{"compound": "Cs2PbCl2At2", "space_group": "I4/mmm", "system": "+2% uniaxial strain along [110], other dimensions held", "method": "r²SCAN", "calculated min. direct gap [eV]": 2.643}
{"compound": "Sc₃InBN₅", "space_group": "Imm2", "method": "r2SCAN+SOC", "calculated min. direct gap [eV]": 1.127}
{"compound": "beta-zinc molybdenum oxide", "system": "+3% uniaxial deformation along [001], cell otherwise fixed", "method": "LC-ωPBE", "calculated min. direct gap [eV]": 9.239, "strain-induced change in total energy [meV/atom]": 8.365, "uniaxial stress (+ tensile, − compressive) [GPa]": 8.004, "experiment": "unstrained ZnMoO4 (P2/c): band gap = 3.17 eV (powder, diffuse reflectance)"}
{"compound": "Ba₂MgS₂Br₂", "space_group": "I4/mmm", "system": "(100) in-plane biaxial strain of +1%", "method": "r2SCANh", "calculated min. direct gap [eV]": 3.854}